First-principles data

According to HSE06@PBE, 2H-MoTe2 in P63/mmc has a calculated bandgap of 1.06 eV. Experiment gives it a band gap of 0.88 eV (2H, 300 K, infrared measurement at ambient conditions). According to DFT-PBEsol, Sn3GeO8 in Cmmm has a calculated bandgap of 0.89 eV. According to GW (G₀W₀@PBE), zinc-blende aluminum phosphide has a calculated bandgap of 2.25 eV. Measurements on AlP (F-43m) find a band gap of 2.45 eV (300 K). At the GW (G₀W₀@PBE) level, tetragonal STO shows a calculated bandgap of 3.41 eV. In the lab, SrTiO3 (I4/mcm) shows a band gap of 3.22 eV (perovskite, single crystal, 8 K, photoluminescence). According to DFT-PBEsol, a (10-10)-oriented slab of cadmium telluride (CdTe) (about 12 Å thick) has a calculated bandgap of 1.23 eV. At the PBE0@PBE level, the (111) face of vacancy-ordered double perovskite cesium hexachloroplumbate(IV) (12.5 Å film) shows a calculated bandgap of 3.41 eV. According to DFT-PBEsol, the (11-20) surface of LaYS3 in P3m1 (4.5 Å film) has a calculated bandgap of 2.11 eV. Experimentally, bulk LaYS3 (P21/m) has a band gap of 2.0 eV (at an unstated temperature). At the DFT-PBE level, HfZrMoW3 in R3m shows a calculated bandgap of 0.00 eV. According to HSE06@PBE, CsTlF3 in Fm-3m has a calculated bandgap of 3.28 eV. At the DFT-PBEsol level, the (11-20) face of FeNiAs4 in R-3m (6.1 Å film) (remark: doubtful) shows a calculated bandgap of 0.00 eV. At the DFT-r2SCAN level, a sheet of WMoS2Se2 in Cm (2 layers) shows a calculated bandgap of 1.28 eV. As measured, WMoS2Se2 (alloy, P63/mmc) has an optical gap of 1.74 eV (nanostructure, UV-Vis absorbance). At the PBE0 level, YScSi2O7 in C2 shows a calculated bandgap of 7.65 eV. According to HSE06@PBE, Cd2Zn8Te3S3Se4 in Pm has a calculated bandgap of 1.58 eV. At the PW91 level, a (100)-oriented slab of zirconium dioxide (ZrO2) (about 7 Å thick, with Se for the outermost O) shows a calculated bandgap of 0.00 eV. At the DFT-PBE level, AgTaO3 in R-3c shows a calculated bandgap of 1.98 eV. According to DFT-PBEsol, the (11-20) surface of YAlO3 in R-3c (8.0 Å film) has a calculated bandgap of 3.88 eV. At the DFT-r2SCAN level, the (11-20) face of MoSiC2 in P3m1 (9.4 Å film) shows a calculated bandgap of 0.00 eV. At the HSE06@PBE level, altaite (lead telluride) shows a calculated bandgap of 1.12 eV. In the lab, it shows a band gap of 0.31 eV (direct). At the DFT-PBE level, the (010) face of Bi4PO4Cl in C2/m (3.9 Å film) shows a calculated bandgap of 1.21 eV. At the HSE06@PBE level, SnGe2SiO8 in Pmmm shows a calculated bandgap of 3.03 eV. According to DFT (LDA), TiTaGe2Si2 in F222 has a calculated bandgap of 0.00 eV. According to optB88-vdW, the (11-20) face of Ge3C in P3m1 (7.3 Å film) has a calculated bandgap of 0.19 eV. At the PBE+D3(BJ) level, the (10-10) face of cinnabar mercury telluride in P3121 (14.3 Å film) shows a calculated bandgap of 0.35 eV. When bulk HgTe (F-43m) is measured, the band gap is 0.0 eV (300 K). At the PBE+rVV10L level, the (11-20) surface of ZrSiC2 in R3m (9.9 Å film) shows a calculated bandgap of 0.76 eV. According to WC, hexagonal germania has a calculated bandgap of 3.34 eV. In the lab, it shows a band gap of 6.6 eV (hexagonal, quartz type). At the HSE06@PBE level, the (0001) face of β-silicon nitride in P63/m (7.2 Å film) shows a calculated bandgap of 3.30 eV. As measured, bulk Si3N4 (amorphous) has a band gap of 5.0 eV (298 K). At the PBEsol0 level, ZnCdHg2S3Se in Pmm2 shows a calculated bandgap of 1.41 eV. According to rev-vdW-DF2, a two-dimensional structure of Sn2S3Se has a calculated bandgap of 1.07 eV. At the DFT-PBEsol level, the (111) face of diamond (carbon) (6.2 Å film, hydrogen-capped) shows a calculated bandgap of 2.92 eV. Measurements on C (diamond, Fd-3m) find a band gap of 5.45 eV (undoped). According to PBE+D3(BJ), the (11-20) surface of ZnTlGaO4 in R3m (5.1 Å film) has a calculated bandgap of 0.70 eV. At the revPBE level, the (010) face of LaAu in Cmcm (22.7 Å film) shows a calculated bandgap of 0.00 eV. According to HSE06@PBE, the (010) face of SnSi5 in Imm2 (11.9 Å film, hydrogen-capped) has a calculated bandgap of 1.20 eV.